Computed values

Compound	Space group	Theory	Result	experimental value
monoclinic C14H10CdN2O5	P2/c, No. 13	r2SCAN+rVV10	bandgap pressure coefficient α_P -62.3 meV/GPa; computed hydrostatic deformation potential of the gap (dE_g/dlnV) 0.87 eV; computed hydrostatic deformation potential of the lowest direct gap (dE/d ln V) 0.87 eV; B 13.9 GPa	-
orthorhombic CoReO4	Cmmm, No. 65	r2SCAN+U	bandgap pressure coefficient α_P -8.9 meV/GPa; computed hydrostatic deformation potential of the gap (dE_g/dlnV) 1.56 eV; volume scaling exponent of the magnetic moment 0.25; B 175 GPa	-
orthorhombic C5H7BrO2	P2_12_12_1, No. 19	r2SCAN+rVV10	bandgap pressure coefficient α_P -88.8 meV/GPa; computed hydrostatic deformation potential of the gap (dE_g/dlnV) 1.09 eV; computed hydrostatic deformation potential of the lowest direct gap (dE/d ln V) 0.85 eV; B 12.3 GPa	-
triclinic C18H16MnN5O4	P-1, No. 2	r2SCAN+rVV10	bandgap pressure coefficient α_P -66.3 meV/GPa; computed hydrostatic deformation potential of the gap (dE_g/dlnV) 1.04 eV; volume scaling exponent of the magnetic moment 0.02; B 15.7 GPa	-
monoclinic Mg(VO)2(PO4)2	P2_1/c, No. 14	r2SCAN+U	bandgap pressure coefficient α_P -21.2 meV/GPa; computed hydrostatic deformation potential of the gap (dE_g/dlnV) 2.10 eV; computed hydrostatic deformation potential of the lowest direct gap (dE/d ln V) 2.07 eV; volume scaling exponent of the magnetic moment 0.23; B 99.1 GPa	-
monoclinic cobalt tetrachloroaluminate	C2/c, No. 15	r2SCAN+U+rVV10	bandgap pressure coefficient α_P -30.5 meV/GPa; computed hydrostatic deformation potential of the gap (dE_g/dlnV) 0.35 eV; computed hydrostatic deformation potential of the lowest direct gap (dE/d ln V) 0.34 eV; volume scaling exponent of the magnetic moment 0.00; B 11.6 GPa	-
BaLa2In2S7	Pbam	r²SCAN	bandgap pressure coefficient α_P -27.3 meV/GPa; computed hydrostatic deformation potential of the gap (dE_g/dlnV) 1.53 eV; computed hydrostatic deformation potential of the lowest direct gap (dE/d ln V) 1.53 eV; B 56.2 GPa	-
antimonselite (diantimony triselenide)	-	r2SCAN+rVV10	bandgap pressure coefficient α_P -88.0 meV/GPa; computed hydrostatic deformation potential of the gap (dE_g/dlnV) 1.47 eV; computed hydrostatic deformation potential of the lowest direct gap (dE/d ln V) 1.47 eV; B 16.8 GPa	pressure slope of the gap = -140 meV/GPa, bulk modulus = 30 GPa (powder, pressure-volume equation of state)
monoclinic ordered Sr0.75Ca0.25HfO3	Pm, No. 6	r²SCAN	bandgap pressure coefficient α_P 9.4 meV/GPa; computed hydrostatic deformation potential of the gap (dE_g/dlnV) -1.56 eV; computed hydrostatic deformation potential of the lowest direct gap (dE/d ln V) -1.56 eV; B 167 GPa	-
rhombohedral Fe2(CO3)3	R3, No. 146	r2SCAN+U	bandgap pressure coefficient α_P 21.7 meV/GPa; computed hydrostatic deformation potential of the gap (dE_g/dlnV) -1.26 eV; computed hydrostatic deformation potential of the lowest direct gap (dE/d ln V) -1.27 eV; volume scaling exponent of the magnetic moment 0.04; B 58.0 GPa	-
Cs3SrAg2(SCN)7	I-42m	r²SCAN	bandgap pressure coefficient α_P 86.0 meV/GPa; computed hydrostatic deformation potential of the gap (dE_g/dlnV) -1.31 eV; B 15.2 GPa	-
C8H12BrNO3	P1	r2SCAN+rVV10	bandgap pressure coefficient α_P -65.5 meV/GPa; computed hydrostatic deformation potential of the gap (dE_g/dlnV) 0.75 eV; computed hydrostatic deformation potential of the lowest direct gap (dE/d ln V) 0.65 eV; B 11.5 GPa	-
SrZnCr(PO4)2	P-1	r2SCAN+U	bandgap pressure coefficient α_P 18.6 meV/GPa; computed hydrostatic deformation potential of the gap (dE_g/dlnV) -1.57 eV; computed hydrostatic deformation potential of the lowest direct gap (dE/d ln V) -1.66 eV; volume scaling exponent of the magnetic moment 0.08; B 84.6 GPa	-
tetragonal zinc thioindate	I-42m, No. 121	r²SCAN	bandgap pressure coefficient α_P 50.6 meV/GPa; computed hydrostatic deformation potential of the gap (dE_g/dlnV) -1.99 eV; computed hydrostatic deformation potential of the lowest direct gap (dE/d ln V) -1.99 eV; B 39.4 GPa	-
Ti2Pt2InSb	I-42d	r²SCAN	bandgap pressure coefficient α_P 6.4 meV/GPa; computed hydrostatic deformation potential of the gap (dE_g/dlnV) -0.94 eV; computed hydrostatic deformation potential of the lowest direct gap (dE/d ln V) -0.94 eV; B 147 GPa	-
crawfordite (Na3Sr(CO3)(PO4))	-	r²SCAN	bandgap pressure coefficient α_P 91.2 meV/GPa; computed hydrostatic deformation potential of the gap (dE_g/dlnV) -5.11 eV; computed hydrostatic deformation potential of the lowest direct gap (dE/d ln V) -5.09 eV; B 56.0 GPa	-
tetragonal thorium nitride chloride	P4/nmm, No. 129	r²SCAN	bandgap pressure coefficient α_P -48.3 meV/GPa; computed hydrostatic deformation potential of the gap (dE_g/dlnV) 4.12 eV; computed hydrostatic deformation potential of the lowest direct gap (dE/d ln V) 3.79 eV; B 85.2 GPa	-
rhombohedral Cs2Ti(IO3)6	R-3, No. 148	r²SCAN	bandgap pressure coefficient α_P -35.1 meV/GPa; computed hydrostatic deformation potential of the gap (dE_g/dlnV) 0.90 eV; computed hydrostatic deformation potential of the lowest direct gap (dE/d ln V) 0.94 eV; B 25.5 GPa	-
monoclinic Mg4MnO5	C2/m, No. 12	r2SCAN+U	bandgap pressure coefficient α_P 29.3 meV/GPa; computed hydrostatic deformation potential of the gap (dE_g/dlnV) -4.82 eV; computed hydrostatic deformation potential of the lowest direct gap (dE/d ln V) -5.10 eV; volume scaling exponent of the magnetic moment 0.07; B 165 GPa	-
monoclinic beryllium diphosphide	C2/c, No. 15	r²SCAN	bandgap pressure coefficient α_P -13.5 meV/GPa; computed hydrostatic deformation potential of the gap (dE_g/dlnV) 1.28 eV; computed hydrostatic deformation potential of the lowest direct gap (dE/d ln V) 1.13 eV; B 94.7 GPa	-
monoclinic Cu2HgSiSe2S2	C2, No. 5	r²SCAN	bandgap pressure coefficient α_P 39.4 meV/GPa; computed hydrostatic deformation potential of the gap (dE_g/dlnV) -2.87 eV; computed hydrostatic deformation potential of the lowest direct gap (dE/d ln V) -2.87 eV; B 72.8 GPa	-
triclinic C22H22CoN4O6	P-1, No. 2	r2SCAN+rVV10	bandgap pressure coefficient α_P -54.0 meV/GPa; computed hydrostatic deformation potential of the gap (dE_g/dlnV) 0.68 eV; volume scaling exponent of the magnetic moment -0.02; B 12.6 GPa	-
rhombohedral Ba2Sr(BO3)2	R-3m, No. 166	r²SCAN	bandgap pressure coefficient α_P 77.8 meV/GPa; computed hydrostatic deformation potential of the gap (dE_g/dlnV) -5.85 eV; computed hydrostatic deformation potential of the lowest direct gap (dE/d ln V) -5.85 eV; B 75.1 GPa	-
triclinic Mg9V10O24	P-1, No. 2	r2SCAN+U	bandgap pressure coefficient α_P -5.4 meV/GPa; computed hydrostatic deformation potential of the gap (dE_g/dlnV) 0.92 eV; computed hydrostatic deformation potential of the lowest direct gap (dE/d ln V) 0.93 eV; volume scaling exponent of the magnetic moment 0.25; B 170 GPa	-
orthorhombic SrCdGeS4	Ama2, No. 40	r2SCAN+rVV10	bandgap pressure coefficient α_P -33.7 meV/GPa; computed hydrostatic deformation potential of the gap (dE_g/dlnV) 1.36 eV; computed hydrostatic deformation potential of the lowest direct gap (dE/d ln V) 1.36 eV; B 40.4 GPa	-
monoclinic MgBr2·9H2O	C2/c, No. 15	r2SCAN+rVV10	bandgap pressure coefficient α_P 97.8 meV/GPa; computed hydrostatic deformation potential of the gap (dE_g/dlnV) -1.66 eV; computed hydrostatic deformation potential of the lowest direct gap (dE/d ln V) -1.52 eV; B 16.9 GPa	-
SrSi7P10	P1	r²SCAN	bandgap pressure coefficient α_P -56.3 meV/GPa; computed hydrostatic deformation potential of the gap (dE_g/dlnV) 3.27 eV; computed hydrostatic deformation potential of the lowest direct gap (dE/d ln V) 3.49 eV; B 58.1 GPa	-
monoclinic Ca6AsP2I3	C2/m, No. 12	r2SCAN+rVV10	bandgap pressure coefficient α_P -77.0 meV/GPa; computed hydrostatic deformation potential of the gap (dE_g/dlnV) 2.85 eV; computed hydrostatic deformation potential of the lowest direct gap (dE/d ln V) 2.36 eV; B 37.0 GPa	-
Cu6Zn3As4S12	R3	r²SCAN	bandgap pressure coefficient α_P 17.9 meV/GPa; computed hydrostatic deformation potential of the gap (dE_g/dlnV) -1.24 eV; computed hydrostatic deformation potential of the lowest direct gap (dE/d ln V) -3.46 eV; B 69.2 GPa	-
Cs6Bi4O9	P-1	r²SCAN	bandgap pressure coefficient α_P 43.5 meV/GPa; computed hydrostatic deformation potential of the gap (dE_g/dlnV) -0.90 eV; computed hydrostatic deformation potential of the lowest direct gap (dE/d ln V) -0.93 eV; B 20.8 GPa	-
triclinic Cd2CP2O6Cl2·5H2O	P-1, No. 2	r2SCAN+rVV10	bandgap pressure coefficient α_P 49.5 meV/GPa; computed hydrostatic deformation potential of the gap (dE_g/dlnV) -1.37 eV; computed hydrostatic deformation potential of the lowest direct gap (dE/d ln V) -1.99 eV; B 27.7 GPa	-
triclinic HgVO3	P-1, No. 2	r2SCAN+rVV10	bandgap pressure coefficient α_P -98.6 meV/GPa; computed hydrostatic deformation potential of the gap (dE_g/dlnV) 3.91 eV; computed hydrostatic deformation potential of the lowest direct gap (dE/d ln V) 3.12 eV; B 39.6 GPa	-